Computed values

[r2SCAN] Ti₃Re₂Ga (space group #123): cell volume per atom = 15.2 Å³/atom
[r2SCAN] KIn(CN)4 (space group I41/a): cell volume per atom = 20.0 Å³/atom
[r2SCAN+rVV10] Li4ZrO4 (space group Cmcm): cell volume per atom = 10.5 Å³/atom
[rev-vdW-DF2] Pd₅InSe₂ (space group #139): cell volume per atom = 18.3 Å³/atom
[r2SCAN] Fe₃Ga₂Ge₄ (space group #8), NM calculation: cell volume per atom = 13.6 Å³/atom
[HSE06] La₇Cu₁₆ZnO₃₂ (space group #1): cell volume per atom = 11.8 Å³/atom
[HSE06] ScAl₃N₄ (space group #8): cell volume per atom = 11.3 Å³/atom
[r2SCANh] In₃VO₆ (space group #148): cell volume per atom = 12.3 Å³/atom
[r2SCANh] Ga24ZrSi7C8N24 (space group Cm): cell volume per atom = 11.2 Å³/atom
[r2SCAN] SrPt₅Si₁₂ (space group #12): cell volume per atom = 16.8 Å³/atom
[r2SCAN] scheelite-type KOsO₄: cell volume per atom = 17.0 Å³/atom
[r2SCAN] B20 nickel monosilicide: cell volume per atom = 11.1 Å³/atom [observed: NiSi (Pnma): volume 12.15 Å³/atom (diffraction)]